Formula; Symmetry; Case; Functional; Result; measured
HfZrGe2O8; P422; biaxially strained by +1.2% in the (001) plane; PBEsol; strain along the (001) plane normal -0.734 %; -
rock-salt CdTe; Fm-3m; -; rev-vdW-DF2; B_0 48 GPa; bulk modulus 68.7 GPa (6-coordinate, high-pressure phase)
BaSrTi2O6 (BST50); P4/mmm; with the lattice vectors of BaCaTi2O6; PBEsol; calculated bandgap 1.80 eV; BaSrTi2O6 (alloy, Pm-3m): band gap 3.46 eV (film, optical absorption edge)
Fe4Ti4Ge5Sn2; Fmm2; -; PBE; largest single-site spin moment (m_max) 1.670 Bohr magnetons; -